Simulation summary

Within PBEsol, Sr₂Hf₃S₈ (C2/m) (at 4 GPa) is found to have a cell volume per atom of 23.2 Å³/atom.

Within r2SCAN, scheelite-type YVO₄ (I4₁/a) (-3% biaxial strain in the (100) plane, other dimensions held) (remark: without LO-TO splitting) is found to have a highest phonon wavenumber at q = 0 (without LO–TO splitting) of 882 cm⁻¹. When unstrained YVO4 (I41/a) is measured, the highest zone-centre phonon is 829.4 cm⁻¹ (Raman scattering).

Within M05-2X, CdP2 (Pna21) (+2.4% biaxial strain in the (001) plane, other dimensions held) is found to have a calculated minimum vertical band gap of 4.267 eV. In experiments on unstrained CdP2 (P43212), the band gap is 2.02 eV (single crystal, 293 K).

Within r2SCAN, AgIn₂PSe₂ (I-4m2) (-0.5% biaxial strain in the (001) plane) is found to have a calculated minimum vertical band gap of 0.351 eV.

MgCd₂S₃ (P-3m1) was studied in revM11, where its calculated minimum vertical band gap equals 7.266 eV.

SrPd₃Au₂ (Cmmm) was studied in OFR2 (remark: doubtful: the average over energy may be far from the value at the Fermi level itself, and can even change the other way), where its electronic DOS in a window of about ±0.4 eV centered on the Fermi energy equals 0.591 states/eV per atom.

Within r2SCAN+SOC, ordered Sn₀.₁₂₅Ge₀.₁₂₅Si₀.₇₅ (Pm) is found to have a cell volume per atom of 22.0 Å³/atom.

ZrNbRu2 (Fm-3m) was studied in TM, where its E_f equals -0.41 eV/atom.

Within mBEEF, Sc₃Au₂Cu (P4/mmm) is found to have a cell volume per atom of 18.6 Å³/atom.

Ti4GaGeN2 (P-6m2) was studied in LDA, where its E_f equals -1.47 eV/atom.

AgHg₂InSeS₃ (Cm) was studied in TPSS (remark: doubtful: it includes the strain energy of another functional's geometry), where its alloy formation enthalpy from the Cm parent compounds AgHg₂InS₄ and AgHg₂InSe₄ equals 2.099 meV/atom.

AcKSe₂ (R-3m) (-2% biaxial strain in the (0001) plane) was studied in r2SCAN, where its εzz (z normal to the (0001) plane) equals 1.685 %.

VTa3 (P4/mmm) (on the lattice of VW3) was studied in vdW-DF3-opt2, where its electronic DOS in a window of about ±0.2 eV centered on the Fermi energy equals 1.395 states/eV per atom and its mean carrier speed at the Fermi energy equals 4.798 10⁵ m/s.

Within HSE06, ZnGeAs₂ (P-4m2) (remark: doubtful: it includes the strain energy of another functional's geometry) is found to have a ΔE relative to I-42d of 30.62 meV/atom.

Within HSE06, ScAg3As2O8 (C2/m) (at 2 GPa) is found to have a calculated minimum vertical band gap of 2.926 eV.

Within r2SCAN, Sc₃Zn₂Cd (P4/mmm) is found to have an electronic DOS in a window of about ±0.2 eV centered on the Fermi energy of 0.803 states/eV per atom, an unscreened plasma energy averaged over polarisation directions of 3.927 eV, a bare in-plane plasma frequency ωp,ab of 3.953 eV, a c-axis Drude plasma frequency of 3.873 eV, a ρ0λ averaged over transport directions of 13.06 10⁻¹⁶ Ω m² and a ρλ perpendicular to the c-axis of 12.96 10⁻¹⁶ Ω m².

Within LDA, ordered Ga₀.₂₅Al₀.₇₅Sb₀.₂₅As₀.₇₅ (R3m) (remark: without LO-TO splitting) is found to have a highest phonon wavenumber at q = 0 (without LO–TO splitting) of 369 cm⁻¹.

Within rVV10, PtSnSeS₂ (C2/m) is found to have an E_f of -0.39 eV/atom.

Y₂LuF₃Br₆ (C2/m) was studied in rVV10, where its VRH shear modulus G equals 16.13 GPa, its Young's modulus E in the Hill approximation equals 40.29 GPa, its highest zone-center phonon frequency of the computed cell equals 503.2 cm⁻¹, its alloy formation enthalpy from the Immm parent compounds YFBr₂ and LuFBr₂ equals 0.096 meV/atom and its Poisson's ratio (Hill) equals 0.248.

Within HSE12, ordered Ba₀.₅Ca₀.₅Cu₂Si₂N (Cmmm) is found to have a cell volume per atom of 15.8 Å³/atom.

Sb2TlO4F (C2/m) was studied in PBEsol, where its E_f equals -1.23 eV/atom.

Li₂SnS₃ (Imm2) was studied in PET-MAD-S 1.6 (machine-learned potential), where its VRH shear modulus G equals 15.00 GPa, its Young's modulus E in the Hill approximation equals 39.28 GPa, its Poisson's ratio (Hill) equals 0.310, its longitudinal wave speed cL in a polycrystal equals 4.361 km s⁻¹, its transverse elastic wave velocity in the polycrystal equals 2.290 km s⁻¹ and its Debye characteristic temperature from elastic data equals 271.6 K.

Within optB88-vdW, ordered AlP₀.₂₅As₀.₂₅Sb₀.₅ (R3m) is found to have a harmonic mean of the directional hole effective masses of 0.239 m0.

Within HSE06, ordered Mg₀.₇₅Zn₀.₂₅O (P3m1) (+2% uniaxial strain along [0001]) is found to have a calculated minimum vertical band gap of 3.663 eV.

In₂GaSb₃ (P3m1) was studied in r2SCAN, where its cell volume per atom equals 33.1 Å³/atom.

AgBO₂ (C2/c) was studied in rev-vdW-DF2, where its bulk modulus equals 82 GPa.

Within PBEsol, NbPt₆Sn (P4/mmm) is found to have an electronic DOS in a window of about ±0.2 eV centered on the Fermi energy of 0.657 states/eV per atom, a VRH shear modulus G of 77.08 GPa, a Young's modulus E in the Hill approximation of 209.2 GPa, an elastic tensor component C11 of 348.8 GPa, an elastic tensor component C12 of 200.8 GPa and an elastic tensor component C13 of 192.3 GPa.

Within HSE06, LaCu (Cmcm) is found to have a cell volume per atom of 25.6 Å³/atom.

Cs₂CaMgI₂Br₄ (I4/mmm) was studied in HSE06 (remark: doubtful: it includes the strain energy of another functional's geometry), where its E_f equals -1.87 eV/atom.

Within r2SCAN+rVV10, HfZrPtTe₄S₂ (Cm) is found to have an electronic DOS in a window of about ±0.4 eV centered on the Fermi energy of 0.322 states/eV per atom.

Cs3GaF6 (P-1) was studied in PBEsol (remark: doubtful), where its harmonic mean of the directional hole effective masses equals 4.164 m0.

PbTa2O6 (P4/mmm) was studied in HSE06, where its E_f equals -2.57 eV/atom.